First-principles data

GW (G0W0 from LDA) gives MgS2 (space group R-3m) (started as C2/m) a calculated minimum direct band gap of 2.307 eV.

LDA gives cubic BiPdAuIn (space group F$\bar{4}$3m) a density of states within about 0.2 eV of the Fermi energy of 0.799 states/eV per atom and an avg. Fermi velocity v$_{F}$ of 5.228 10⁵ m/s.

PET-OMat-S (machine-learned potential) predicts that monoclinic Al$_{4}$Ga$_{4}$P$_{3}$As$_{5}$ (space group Pm) (uniaxially strained by -0.8% along [010]) has a strain energy per atom of 0.538 meV per atom and a σ$_{uniaxial}$ (tensile > 0) of -0.939 GPa.

GGA-PBEsol predicts that Au2O3 (space group Fdd2) (+2.4% uniaxial strain along [001]) has a lattice constant a of 10.39 angstrom, a unit-cell edge length b of 12.75 angstrom, a lattice constant c of 4.003 angstrom, a density of 11.07 g/cc, an average nearest-neighbour interatomic distance of 1.979 angstrom and a minimum first-shell coordination distance d$_{min}$ of Au of 1.960 angstrom. In experiments on Au2O3 (Fdd2), a = 10.52, b = 12.827, c = 3.838 Å (diffraction, on the paper's own axes). In experiments on unstrained Au2O3 (Fdd2), the density is 11.33 g/cm³.

PBE+U gives hexagonal CrMn$_{3}$GeO$_{7}$ (space group P6$_{3}$) a V/N of 11.9 Å3/atom.

GGA-PBEsol gives cubic ordered Mg$_{0.25}$Zn$_{0.75}$Se (space group Pm$\bar{3}$m) a formation energy per atom of -0.61 eV atom⁻¹.

GGA-PBE gives tetragonal V$_{2}$AgLaO$_{6}$ (space group P4/mmm) a density of 6.465 g/cc, an average nearest-neighbour interatomic distance of 2.065 angstrom, a lattice constant a of 3.847 angstrom, a lattice constant c of 7.716 angstrom and an average nearest-neighbor distance at the 6-coordinate V site of 1.932 angstrom.

r2SCAN+D3(BJ) gives In4SeS3 (space group P-3m1) (P-3m1 order with 17% unlike pairs) a calculated bandgap of 1.13 eV.

GGA-PBEsol predicts that orthorhombic AgIr (space group Cmmm) has a density of states within about 0.2 eV of the Fermi energy of 1.101 states/eV per atom and an avg. Fermi velocity v$_{F}$ of 3.807 10⁵ m/s.

PET-MAD-S 1.6 (machine-learned potential) gives rhombohedral NbCuP$_{2}$ (space group R$\bar{3}$m) (remark: doubtful: it relaxed to a cell whose proportions differ from the given one's by over 8%) a formation energy per atom of -0.26 eV atom⁻¹.

LDA gives orthorhombic NiPt$_{2}$Pd (space group Pmmm) (uniaxially strained by -3.6% along [010], zero transverse strain) a calculated bandgap of 0.00 eV.

GGA-PBE predicts that rhombohedral LuInO$_{3}$ (space group R32) (fixed GaLuO$_{3}$ cell) has a calculated minimum direct band gap of 2.776 eV.